Crystal	Symmetry	Case	Method	Remark	Result	lab value
S2 Se2 Sn1 Sr2	Ama2	-	r2SCAN+rVV10	-	V/N 28.1 Å^3/atom	-
Hf2 Sb1 Zr1	Cmcm	-	the Boltzmann equation for a metal (on r2SCAN's electron-phonon coupling, with PBEsol's spin-orbit correction)	-	electron mean free path at 300 K 2.8 nm; intrinsic (phonon-limited) resistivity ρ at 300 K 60.60 μΩ·cm; 300 K resistivity of 8-nm-wide square nanowires from r2SCAN, corrected for spin-orbit interaction where applicable 53.4 μΩ·cm; τ_Drude (300 K, r2SCAN, SOC-corrected where applicable) 6.4 fs; r2SCAN electrical resistivity anisotropy ratio (max/min, including any SOC correction) 2.96; lowest principal value of ρe-ph at 300 K from r2SCAN with any correction for spin-orbit interaction 42.69 μΩ·cm	-
Ge10 Ir4 Y5(110) surface	P4/mbm	-	r2SCAN	-	surface energy 1.29 J m⁻²	-
Ge1 S4 Zn2	I-4	-	r2SCAN	-	volumetric mass density 3.80 g/cm^3; energy above the lowest-energy combination of other phases 18 meV per atom	-
ordered GeTe0.5S0.5(001) surface	P2_1/m	-	r2SCAN+rVV10	-	IP 4.38 eV	-
HgCd2S3	Cmc21	temperature: 300, bands: hse06, carriers: holes, doping: 19	strained cells' levels (r2SCAN, without spin-orbit coupling)	-	deformation potential E_def of the valence band 2.1 eV	-
N4 Ta1 Y3	Cmmm	-	r2SCAN	-	formation energy per atom -1.74 eV per atom	-
Cs1 Cu1 O1	Cmcm	-	r2SCAN	-	V/N 26.1 Å^3/atom	volume 25.60 Å³/atom (diffraction)
Be2 Ta3(101) surface	P4/mbm	-	r2SCAN	-	surface energy 3.10 J m⁻²	-
pyrochlore Lu2Sn2O7	-	-	HSE06	-	300 K lattice thermal conductivity (LTC) along a from the Peierls–Boltzmann equation using HSE06 2.20 W/(m·K); lattice thermal conductivity κb at 300 K from HSE06 BTE calculations 2.20 W/(m·K); phonon thermal conductivity along c at 300 K from Boltzmann transport calculations with the HSE06 hybrid functional 2.20 W/(m·K); thermal-conductivity-weighted median phonon mean free path at 300 K from HSE06 BTE calculations 21.5 nm; isotropic average of κl at 300 K in the absence of isotopic disorder (HSE06 Boltzmann transport calculation) 2.21 W/(m·K); four-phonon scattering fraction for heat-carrying phonons at 300 K (BTE, HSE06) 20.7 %	-
O5 Y2 Zr1	P2_1/c	temperature: 300	r2SCAN	-	c-axis lattice thermal conductivity at 300 K from the Boltzmann transport equation with r2SCAN 1.57 W/(m·K)	-
Bi8Te3	R-3m	-	r2SCAN+rVV10	-	net magnetization 0.00 μB per atom	-
Fe5Pd	Cmmm	-	r2SCAN	-	V/N 12.5 Å^3/atom	-
Al1 Li2 Ni3 O6	C2	-	r2SCAN+U	-	mean free path at which the normalized cumulative κph reaches 0.5 at 300 K in r²SCAN+U BTE calculations 48.2 nm; r2SCAN+U four-phonon scattering fraction for heat-carrying modes at 300 K 8.01 %	-
Mo1 V6	R-3	-	r2SCAN	-	net magnetization 0.00 μB per atom	-
Co1 Ga1 Mn2	Imm2	-	r2SCAN	-	modulus of elasticity in shear 77 GPa; Young's modulus (Y) 190 GPa	-
Dy2 Ir3 Y2	I2_13	-	r2SCAN	4f moments left out	net magnetization 0.00 μB per atom	-
Co2 Ge2 Y1	I4/mmm	-	r2SCAN, with independent particles	-	optical constant k of the film at 365 nm 1.96; thin-film refractive index (n) at λ = 365 nm 2.61	-
Ba3 Mn1 Nb2 O9	P-3m1	-	Boltzmann equation in the hybrid HSE06	without scattering by spins	anisotropy factor κ_lat(max)/κ_lat(min) at T = 300 K from the BTE with the HSE06 hybrid functional 1.24; HSE06 Boltzmann-transport lattice thermal conductivity κl along the poorest-conducting direction at 300 K 2.87 W/(m·K); mean phonon thermal conductivity at 300 K from Boltzmann transport with the HSE06 hybrid functional 3.32 W/(m·K); average lattice thermal conductivity at 300 K for a grain size of 50 nm (HSE06) 2.5 W/(m·K)	-
As2 Ga1 Ni7	I4/mmm	-	r2SCAN	-	V/N 12.3 Å^3/atom	-
antiperovskite Sm3InN	-	-	anisotropic Eliashberg theory in r2SCAN	-	Tc within anisotropic Migdal-Eliashberg theory at the r2SCAN level 0.0 K	-
Au5 Ge1 Pd6	Immm	-	r2SCAN	-	modulus of elasticity in shear 39 GPa; Young's modulus (Y) 109 GPa	-
Ag2 Ge1 S4 Sr1	I222	-	r2SCAN+rVV10	-	modulus of elasticity in shear 20 GPa; Young's modulus (Y) 53 GPa	-
K2LiVO4	C2/m	-	r2SCAN	-	formation energy per atom -2.45 eV per atom	-